Computed values

TiSn7O16 (Immm) / HSE / calculated bandgap 3.48 eV
Ce2Rb2S5 (Cmce) / HSE / calculated bandgap 1.46 eV
Ca2Pd6Be (Fm-3m) / r²SCAN / calculated bandgap 0.00 eV
Zn3K2Se4 (Ibam) / HSE / calculated bandgap 2.94 eV [lab value: Zn3K2Se4 (P2/c): band gap 3.0 eV (powder, diffuse reflectance)]
KBe2(BO3)F2 (KBBF) (R-3c) / r²SCAN / calculated bandgap 6.94 eV [lab value: KBe2(BO3)F2 (R32): optical gap 8.43 eV (UV absorption edge)]
HgAgPm2 (Fm-3m) / r²SCAN+rVV10 (remark: 4f levels left out) / calculated bandgap 0.00 eV
K2S2 (potassium disulfide) (P-62m) / HSE / calculated bandgap 2.57 eV
HfCaBr6 (P-31m) / PBE0 / calculated bandgap 4.77 eV
Ruddlesden-Popper ZrBa2O4 (I4/mmm) / DD-r²SCANH with spin-orbit coupling / calculated bandgap 5.65 eV
Hg3SeS2 (Fdd2) / HSE / calculated bandgap 0.18 eV
α-Li4ZnP2O8 / r²SCAN+U / calculated bandgap 5.53 eV
HgBi2 (P-3m1) / GGA-PBEsol / calculated bandgap 0.00 eV
Fe-langasite NbFe3Sr3Si2O14 / r²SCAN+U / calculated bandgap 2.98 eV
W6Fe7 (R-3m) / r²SCAN / calculated bandgap 0.00 eV
AgCuHgSiS4 (Pc) / HSE / calculated bandgap 1.64 eV
CuK2P (Cmcm) / DD-r²SCANH with spin-orbit coupling / calculated bandgap 2.30 eV
orthorhombic zinc tantalate / HSE / calculated bandgap 4.75 eV [lab value: band gap 4.36 eV]
LaCa4Te5 (I4/m) / r²SCAN+rVV10 / calculated bandgap 0.00 eV
PtLuGe (Pnma) / r²SCAN / calculated bandgap 0.00 eV
Sc2TeS (R3m) / r²SCAN / calculated bandgap 0.00 eV
TaSbO5 (C2/c) / DD-r²SCANH with spin-orbit coupling / calculated bandgap 5.35 eV
ZnGa2S4 (P-42m) / r²SCAN / calculated bandgap 2.52 eV
Sr4Al6O12Se (I-43m) / HSE / calculated bandgap 4.14 eV
Zn4Se3S (R3m) / HSE / calculated bandgap 2.40 eV